DFT-PBEsol predicts that ZrNbGe [P4/nmm] has a volume of 18.2 Å³/atom. vdW-DF3-opt2 gives Pt5Ge [P-1] a volume of 15.4 Å³/atom. PET-MAD-S 1.6 (machine-learned potential) predicts that CaSbO2Cl [P21/m] (under biaxial strain of +1% in the (001) plane) has a volume of 19.4 Å³/atom. optB88-vdW gives W4ZrHf [F-43m] a volume of 18.5 Å³/atom. PET-OMAD-S (machine-learned potential) predicts that stannite SnZnCu2Se4 has a volume of 22.6 Å³/atom. In experiments on it, the volume is 22.93 Å³/atom (diffraction). DFT-PBEsol gives BeCdHgTe3 [Cm] a volume of 29.6 Å³/atom. DFT (r2SCAN) predicts that WO3 [Pbcn] (-1% uniaxial strain along [100]) has a volume of 13.5 Å³/atom. When unstrained WO3 (P21/c) is measured, the volume is 13.22 Å³/atom (diffraction). vdW-DF-cx predicts that In4NSb2As [Pmm2] has a volume of 28.2 Å³/atom.